DFT results

Crystal, Symmetry, System, Functional, Remark, Result, experiment
SrHgSi (strontium mercury silicide), "P63/mmc, no. 194", uniaxial strain ∥ [0001]: +2.4%, r2SCAN, -, energy relative to the unstrained cell 2.968 meV/atom, -
Ag, Fm-3m, -1.5% biaxial strain in the (111) plane, LDA, -, "resistivity times mean free path, ρλ (in the basal plane) 8.415 10⁻¹⁶ Ω m²; resistivity times mean free path, ρλ (along c) 8.577 10⁻¹⁶ Ω m²", -
wurtzite beryllium selenide, -, -, PBEsol, without LO-TO splitting, highest zone-center phonon 564 cm⁻¹, "BeSe (F-43m): highest zone-centre phonon 501 cm⁻¹ (film, Raman scattering)"
MgY2S3 (magnesium yttrium sulfide), "P-3m1, no. 164", -, PBEsol, doubtful, "resistivity times mean free path, ρλ (along c) 143.9 10⁻¹⁶ Ω m²", -
PbZnCd2Se2Te2, "Cm, no. 8", -, PET-OMAD-S (machine-learned potential), -, transverse speed of sound in a polycrystal 1.444 km/s; elastic Debye temperature 154.8 K, -
chalcostibite copper antimony disulfide, -, -1.2% (100) biaxial strain, PET-OMat-S+D3(BJ) (machine-learned potential), -, "energy relative to the unstrained cell 2.405 meV/atom; mean in-plane stress, positive in tension -1.617 GPa", -
TlGaO2Cl2, "C2/c, no. 15", -, rVV10, doubtful, hole mass (harmonic mean over directions) 1.947 m_e, -
BaAlBSnO6, "R3, no. 146", -, r2SCAN, -, static dielectric constant 16.7, -